* InAl₂N₃ in Cmc2₁, (001) plane strained biaxially by -2%: PBE hole mass (harmonic mean over directions) 0.684 m_e, energy relative to the unstrained cell 11.93 meV/atom, mean in-plane stress, positive in tension -7.967 GPa
* CdMnSe₂ in Cm, (010) plane strained biaxially by -0.8%: PBEsol largest spin moment on one atom 4.132 μB, energy relative to the unstrained cell 0.674 meV/atom, mean in-plane stress, positive in tension -0.491 GPa
* Ge3Si7 in Imm2, +1.5% biaxial strain in the (001) plane: r2SCAN lattice constant a 3.954 Å, lattice constant b 19.74 Å, lattice constant c 5.440 Å, density 3.241 g/cm³, mean distance to the nearest neighbour 2.380 Å, shortest distance from Ge to its first shell of neighbours 2.410 Å
* Ge₂Bi₃SbTe₈, nanosheet: r2SCAN electron affinity 4.13 eV
* InGaAsBi in R3m: PET-OMAD-S (machine-learned potential) bulk modulus 45 GPa
* Be₄CuAl in F-43m, (110) plane strained biaxially by -4.5%: PBE density of states within about 0.2 eV of the Fermi level 0.149 states/eV per atom, mean in-plane stress, positive in tension -16.45 GPa
* LaYCu2Sb4 in P4mm, +2.4% biaxial strain in the (110) plane: PBEsol density of states within about 0.2 eV of the Fermi level 0.304 states/eV per atom, mean in-plane stress, positive in tension 3.372 GPa
* diamond-cubic Ge in Fd-3m: WC volume 23.0 Å³ per atom; vs experimental value: volume = 22.64 Å³/atom (298 K, diffraction)
* Li₈PbO₆ (octalithium plumbate) in R-3: PET-OMat-S (machine-learned potential) volume 9.5 Å³ per atom; vs experimental value: volume = 9.24 Å³/atom (diffraction)
* SnGeS₂Se₂, nanosheet: HSE06 calculated smallest direct gap 1.147 eV
* CdZnS2 in R3m, on the lattice of CdZnSe2: HSE06@PBE calculated band gap 1.96 eV
* Li3LaPAs in P3m1: PBE (remark: doubtful) static dielectric constant 31.7
* Hf3ZrO8 in Pmm2, -1.6% biaxial strain in the (001) plane: PBE calculated smallest direct gap 4.559 eV
* GaAlBP₃ in C222₁, [010]–[001] shear strain: +3%: PBE0@PBE calculated smallest direct gap 2.687 eV
* VSnAs₂Cl₂ in P2/m, at 1 gigapascals: rVV10 density of states within about 0.2 eV of the Fermi level 0.550 states/eV per atom, spin polarisation near the Fermi level 40.16 %, largest spin moment on one atom 0.789 μB
* Ca₂N (calcium subnitride) in R-3m, same cell size and shape as Sr₂N: PBEsol resistivity times mean free path, ρλ (in the basal plane) 25.50 10⁻¹⁶ Ω m², resistivity times mean free path, ρλ (along c) 425.7 10⁻¹⁶ Ω m²